Computed values

| Compound | Symmetry | Method | Remark | ΔH$_f$ [eV atom⁻¹] | experiment |
|---|---|---|---|---|---|
| Ti$_2$PtAl$_3$ | P6$_3$/mmc, hexagonal | DFT (PBEsol) | - | -0.68 | - |
| monoclinic lanthanum dititanate | - | DFT (PBEsol) | - | -3.43 | - |
| hafnium silicate | F$\bar{4}$3m, cubic | r2SCAN meta-GGA | - | -3.23 | HfSiO4 (I41/amd): formation enthalpy = -2050 kJ/mol, or -3.542 eV/atom (powder, 298 K, drop solution calorimetry) |
| VMo2PtSe8 | P2/m | BEEF-vdW | doubtful: it includes the strain energy of another functional's geometry | -0.38 | - |
| TaCoRh6 | P4/mmm | SevenNet-l3i5 (machine-learned potential) | - | -0.27 | - |
| Sn$_8$S$_5$SeTe$_2$ | P2/m, monoclinic | r2SCAN meta-GGA | - | -0.33 | - |
| CoCu$_3$Al$_6$ | P3m1, trigonal | SCAN | doubtful: it includes the strain energy of another functional's geometry | -0.39 | - |
| TiMoPbC | P63mc | rev-vdW-DF2 | doubtful: it includes the strain energy of another functional's geometry | -0.25 | - |